Calculated properties

With PET-OMat-S (machine-learned potential), we obtain for Hf2Nb3 (Fmmm) (+0.75% biaxial strain in the (100) plane) a volume per atom of 19.8 Å³/atom.

Experimentally, unstrained CuS (P63/mmc) has a volume of 16.82 Å³/atom (55 K, diffraction). With r2SCAN+D3(BJ), we obtain for hexagonal CuS (+1.2% uniaxial strain along [0001]) a volume per atom of 16.6 Å³/atom.

In experiments on K2WO4 (C2/m) at ambient pressure, the volume is 18.36 Å³/atom (diffraction). With PBEsol, we obtain for K2WO4 (C2/m) (at 9 GPa) a volume per atom of 14.3 Å³/atom.

With SevenNet-l3i5 (machine-learned potential), we obtain for SrMoN2 (P4/nmm) (at 20 GPa) a volume per atom of 13.4 Å³/atom.